Calculated properties

| compound | space group | system | measured | functional | result |
|---|---|---|---|---|---|
| Ga$_4$Al$_3$As$_7$ | R3 | - | - | PET-MAD-S 1.6 (machine-learned potential) | Hill shear modulus 40.26 GPa; polycrystalline Young's modulus (Hill) 100.5 GPa; ν (Hill average) 0.248; calculated Vickers hardness (empirical relation) 6.079 GPa; polycrystalline P-wave velocity 5.120 km s⁻¹; transverse sound velocity v$_t$ of the polycrystalline aggregate 2.962 km s⁻¹ |
| Nb$_6$MnTl | Pm$\bar{3}$ | - | - | PET-OMat-S (machine-learned potential) | Hill shear modulus 31.89 GPa; polycrystalline Young's modulus (Hill) 90.47 GPa; elastic stiffness constant C$_{11}$ 328.1 GPa; elastic stiffness constant C$_{12}$ 114.0 GPa; elastic stiffness constant C$_{44}$ 9.65 GPa; ν (Hill average) 0.419 |
| HgCd3S3Te | R3m | - | - | PET-OMat-S (machine-learned potential) | Hill shear modulus 15.77 GPa; polycrystalline Young's modulus (Hill) 42.46 GPa; elastic stiffness constant C$_{11}$ 69.75 GPa; elastic stiffness constant C$_{12}$ 33.31 GPa; elastic stiffness constant C$_{13}$ 32.32 GPa; elastic stiffness constant C$_{33}$ 78.94 GPa |
| Ba$_2$OTe | P4/nmm | - | - | GGA-PBEsol | Hill shear modulus 16.76 GPa; polycrystalline Young's modulus (Hill) 44.03 GPa; elastic stiffness constant C$_{11}$ 63.42 GPa; elastic stiffness constant C$_{12}$ 46.98 GPa; elastic stiffness constant C$_{13}$ 14.98 GPa |
| BaZrO$_3$ (barium zirconate) | Pm$\bar{3}$m | lattice fixed to that of BaNpO$_3$ | unstrained BaZrO3 (Pm-3m): shear modulus = 97.2 GPa (polycrystal, 96% dense, 298 K), Young's modulus = 243 GPa | PBEsol+U | Hill shear modulus 63.37 GPa; polycrystalline Young's modulus (Hill) 147.7 GPa; elastic stiffness constant C$_{11}$ 146.7 GPa; elastic stiffness constant C$_{12}$ 36.89 GPa; elastic stiffness constant C$_{44}$ 69.74 GPa |
| BeMgO$_2$ | I$\bar{4}$2d | - | - | MACE-MPA-0 (machine-learned potential) | Hill shear modulus 74.93 GPa; polycrystalline Young's modulus (Hill) 192.3 GPa; elastic stiffness constant C$_{11}$ 225.2 GPa; elastic stiffness constant C$_{12}$ 111.7 GPa; elastic stiffness constant C$_{13}$ 124.1 GPa; elastic stiffness constant C$_{33}$ 171.5 GPa |
| Li$_4$PbP$_2$ | R$\bar{3}$m | - | - | MACE-MPA-0 (machine-learned potential) | Hill shear modulus 13.76 GPa; polycrystalline Young's modulus (Hill) 34.13 GPa; elastic stiffness constant C$_{11}$ 59.20 GPa; elastic stiffness constant C$_{12}$ 2.74 GPa; elastic stiffness constant C$_{13}$ 1.64 GPa; elastic stiffness constant C$_{33}$ 67.15 GPa |
| NiCu$_5$ | Cmmm | under 5 GPa pressure | - | EAM (force field) | Hill shear modulus 75.73 GPa; polycrystalline Young's modulus (Hill) 193.5 GPa; ν (Hill average) 0.278; polycrystalline P-wave velocity 5.160 km s⁻¹; transverse sound velocity v$_t$ of the polycrystalline aggregate 2.863 km s⁻¹; θ$_D$ from the mean sound velocity 423.4 K |